First-principles data

When La5As4S [I4/m] (spin-orbit: if heavy) is calculated with phonons alone in r2SCAN, at 300 K, the resistivity due to electron-phonon scattering at 300 K is 27.24 μΩ cm and the electron MFP at 300 K (r²SCAN, incl. SOC correction if any) is 13.4 nm.
When GaSiO3 [P21] is calculated with r²SCAN, the magnetic moment is 0.00 μ_B/atom.
We ran r²SCAN on the (011) surface of Tb2Co3Ge5 [Ibam] and found that its work function is 4.06 eV.
When alpha-SrSiO3 is calculated with HSE06, the computed direct band gap is 6.48 eV and the bandgap calculated with spin–orbit coupling (SOC) is 6.42 eV.
When ZnAl2O4 spinel [Fd-3m] is calculated with r²SCAN, the κL along a at 300 K (BTE, r2SCAN) is 29.19 W/mK, the lattice contribution to the thermal conductivity along b at 300 K (Boltzmann transport, r2SCAN meta-GGA) is 29.19 W/mK, the r2SCAN BTE lattice thermal conductivity along c at 300 K is 29.19 W/mK, the phonon mean free path at 50% cumulative lattice thermal conductivity at 300 K (BTE, r2SCAN) is 109.2 nm, the directionally averaged lattice thermal conductivity κl at 300 K for a monoisotopic composition (Peierls–Boltzmann equation, r2SCAN) is 30.04 W/mK and the fractional four-phonon contribution to the inverse lifetime of heat-carrying phonons at 300 K from Boltzmann transport theory at the r2SCAN level is 2.9 %. Measurements on it find a thermal conductivity of 27.3 W/(m K) (ceramic, 97.0% dense, xenon flash).
When LaNi5Si2 [Immm] is calculated with r²SCAN, the magnetic moment is 0.00 μ_B/atom.
When V8GaC4 [C2/m] is calculated with r²SCAN, the compression modulus is 216 GPa.
When a (110)-oriented surface of GaTiTaO6 [P42nm] is calculated with r²SCAN, the ionization potential (IP) is 7.94 eV.
We ran HSE06 on Cu2ZnO4 [I41/amd] and found that its lattice thermal conductivity along the a axis at 300 K from the Boltzmann transport equation with HSE06 is 38.56 W/mK, its lattice thermal conductivity κb at 300 K from HSE06 BTE calculations is 38.56 W/mK, its κL,c (300 K, BTE, HSE06) is 7.61 W/mK, its κ-weighted median phonon MFP (HSE06, BTE, 300 K) is 59.8 nm, its mean phonon thermal conductivity κph at 300 K for isotopically pure material (Boltzmann transport, HSE06) is 29.72 W/mK and its relative weight of the four-phonon channel in the scattering of phonons that carry heat, from HSE06-based Boltzmann transport at 300 K is 6.3 %.
When Na2Nb4O11 [R-3c] is calculated with r2SCANh, the average volume per atom is 11.9 Å³ per atom. In the lab, Na2Nb4O11 (C2/c) shows a volume of 12.01 Å³/atom (diffraction).
When Pd2Ge [I4/mmm] is calculated with linear response in r2SCAN, the EPC constant λ (r2SCAN, SOC-corrected where applicable) is 0.27.
We ran HSE06, with r2SCAN's spin-orbit correction on double perovskite Ba2MgWO6 and found that its computed photodiode band gap is 4.39 eV.
When a (023)-oriented surface of PbIn2Te2Se2 [Cccm] is calculated with r2SCAN+rVV10, the surface energy is 0.34 J m-2.
We ran HSE06 on Si2BP [Pna21] and found that its magnetic moment is 0.00 μ_B/atom.
When zinc-blende CdTe [F-43m] is calculated with HSE06, the heat of formation is -0.59 eV atom⁻¹. Measurements on it find a formation enthalpy of -92 kJ/mol (298 K).
We ran HSEsol, of the electrons alone, at long wavelengths on Ba2H2O [Ibam] and found that its refractive index anisotropy (Δn) is 0.102 and its refractive index n is 1.806.